Simulation summary

Calculations on the Zn_Al defect in TiTaAlC (P-3m1) (1 out of 8) with PET-MAD-S 1.6 (machine-learned potential) yield a substitutional energy of 0.6 eV.

Calculations on the Bi_Sn defect (site 2 of 2) in Ag3Au3Sn2 (P-6m2) (1 out of 6) with PBEsol yield an average DOS within approximately ±0.4 eV of the Fermi level of 0.279 states/eV per atom.

With PBEsol, we obtain for RbKTc2O8 (I-4) a low-frequency dielectric constant of 6.

With PBEsol, we obtain for a sheet of W2Mo2Se3STe4 (remark: doubtful) an ionization potential of 5.6 eV.

With LDA, we obtain for the neutral V_Se defect (site 2 of 4) in TaMoSe4 (Cm) (supercell size: 36 atoms, reference: pure elements) (remark: doubtful: it includes the strain energy of another functional's geometry) an E_form of 3.1 eV.

Calculations on a (110)-oriented surface of Co2FeAl (P4/mmm) (8.1 Å thick film) with EAM (force field) yield a surface energy σ of 1.7 J/m2.

Calculations on AgBiS2 (R-3m) with PBEsol yield an a-axis lattice constant of 3.989 Å, a c-axis length of 18.48 Å, a mass per unit volume of 7.450 g/cm3, an average nearest-neighbor distance ⟨d_NN⟩ of 2.744 Å and a minimum interatomic distance of 2.717 Å. When AgBiS2 (R-3m) is measured, a = 4.07, c = 19.06 Å (β, matildite). When AgBiS2 (matildite, P-3m1) is measured, the density is 6.9 g/cm³ (measured density).

With PBEsol, we obtain for Al2InGaN3As (Amm2) a volume per atom of 14 Å³/atom.

Calculations on the (110) surface of CrB4 (Immm) (9.6 Å film) with LDA (remark: doubtful) yield a work function of 5.5 eV.

With HSE06@PBE, we obtain for the (11-20) surface of GeSi3 (R3m) (3.9 Å film, hydrogen-capped) a calculated band gap of 2.9 eV.

With rev-vdW-DF2, we obtain for the Al_Sn defect in AgSn2 (Fm-3m) (1 out of 16) (remark: doubtful: it includes the strain energy of another functional's geometry) a substitutional energy of 0.2 eV.

With PW91, we obtain for a slab model of the (11-20) surface of ScAlN2 (~9 Å slab cut parallel to {110} of the cubic parent structure, with B occupying the outermost Al sites) an electron affinity χ of 2.7 eV.

With r²SCAN, we obtain for Ge2BiSbTe2Se3 (Cm) (remark: doubtful: it includes the strain energy of another functional's geometry) a formation energy of -0.2 eV/atom.

Calculations on niningerite (MgS) with PBEsol yield a volume per atom of 17 Å³/atom. In the lab, it shows a volume of 17.61 Å³/atom (diffraction).

With r²SCAN, we obtain for a (001)-oriented surface of Ta3Ge5Si (C2) (13.4 Å thick film) (remark: doubtful: it includes the strain energy of another functional's geometry) a surface energy σ of 1.8 J/m2.

Calculations on the In_Sn defect in WSnSe4 (P-6m2) (1 out of 4) with PBE+D3(BJ) yield a substitutional energy of -0.2 eV.

With PBE, we obtain for a (110)-oriented surface of zinc-blende SiGe (4.0 Å slab, dangling bonds saturated with H) an electron affinity χ of 2.9 eV.

With revPBE+D3(BJ), we obtain for Br substituting for S in Ga4Se3S (P3m1) (1 in 4) (remark: doubtful: the moment doesn't fit the electron count, so bands are partly filled on this k-mesh) a total magnetic moment per cell of 0.660 μ_B and a largest atomic spin magnetic moment of 0.047 μ_B.

Calculations on a (110)-oriented surface of ZnCdO2 (P4/mmm) (9.0 Å thick film) with r²SCAN yield an ionization potential of 4.7 eV.

With PET-MAD-S 1.6+D3(BJ) (machine-learned potential), we obtain for MgCdI4 (P21/m) a formation energy of -1.2 eV/atom.

Calculations on the neutral S_Se defect (next to 4 Zn) in HgZnSSe (P3m1) (supercell size: 32 atoms) with PBEsol yield a calculated energy gap between occupied and unoccupied states of 0.000 eV.

Calculations on HfSnC2 (Cm) with HSE06 yield a calculated band gap of 2.6 eV.

Calculations on a slab model of the (010) surface of SiCO4 (thickness ≈ 8 Å, indices referred to the ordered cell, Se substituted for the outermost O) with HSE06 yield an electron affinity χ of 3.2 eV.

Calculations on a (100)-oriented surface of CeRuPO (P4/nmm) (4.0 Å thick film) with PBEsol yield an average nearest-neighbor distance ⟨d_NN⟩ of 2.216 Å, a film thickness t from the outermost nuclear positions of 2.500 Å and a minimum interatomic distance of 2.204 Å.